Calculated properties

Formula, Symmetry, expt., Functional, V/N [Å^3/atom]
K2CuF5, P4/mmm, -, r2SCAN meta-GGA, 16.3
Be₃(PO₄)₂, No. 15, -, r2SCAN meta-GGA, 9.7
YMn₉Fe₃, No. 12, -, r2SCAN meta-GGA, 14.6
KMnCr₂O₈, No. 2, -, r²SCAN+U, 14.9
Ac₂SI₂, No. 166, -, r²SCAN+rVV10, 37.1
LiRaLaS₃, No. 62, -, r²SCAN+rVV10, 26.5
Cu₄AgAu, No. 216, -, r2SCAN meta-GGA, 13.5
LaIr₃Si₂, No. 191, -, r2SCAN meta-GGA, 16.8
Ta₂PdS₅, No. 12, -, r2SCAN meta-GGA, 19.2
SbF₃, No. 62, SbF3 (Ama2): volume = 16.76 Å³/atom (diffraction), r²SCAN+rVV10, 15.2
SrInAlF₆, No. 149, -, r2SCAN meta-GGA, 17.7
La₄Zn₃In₅, No. 6, -, r2SCAN meta-GGA, 26.5
Tutton salt K₂Cu(SO₄)₂·6H₂O, -, volume = 10.62 Å³/atom (diffraction), r2SCAN meta-GGA, 10.4
Na₂Cd₃Cl₈, No. 12, -, r²SCAN+rVV10, 25.4
Mn₃Pd₇Cu₂, No. 69, -, r2SCAN meta-GGA, 14.4
C16H18N2O, P-1, -, r²SCAN+rVV10, 9.0
NaY₃SiS₇, No. 173, volume = 19.64 Å³/atom (diffraction), r2SCAN meta-GGA, 20.5
Ca₅Mn₈O₁₃, No. 160, -, r²SCAN+U, 12.0
SrIrPdSn₂, No. 129, -, r2SCAN meta-GGA, 22.6
MgCu₄Sb₂, No. 136, -, r2SCAN meta-GGA, 17.5
Cs3AgHg2F9, P-3m1, -, r2SCAN meta-GGA, 18.6
Rb₃In₃SnO₈, No. 166, -, r2SCAN meta-GGA, 16.3
Zn₆InGa₈, No. 148, -, r2SCAN meta-GGA, 17.6
HfTi₂Al₃, No. 65, -, r2SCAN meta-GGA, 17.0
Ba2RhAu3Sn4, P-4m2, -, r2SCAN meta-GGA, 25.6
Y₇Rh₂Te₂, No. 44, -, r2SCAN meta-GGA, 27.1
IrGeAs, No. 14, -, r2SCAN meta-GGA, 17.1
Zr₂Rh₅ZnB₂, No. 127, -, r2SCAN meta-GGA, 13.4
Na2TlIn6, R-3m, -, r2SCAN meta-GGA, 26.8
Ni₂CuAu, No. 119, -, r2SCAN meta-GGA, 12.5
U2NpZrN4, P2/m, -, r2SCAN meta-GGA, 14.1
HfTiCSe, No. 186, -, r2SCAN meta-GGA, 14.7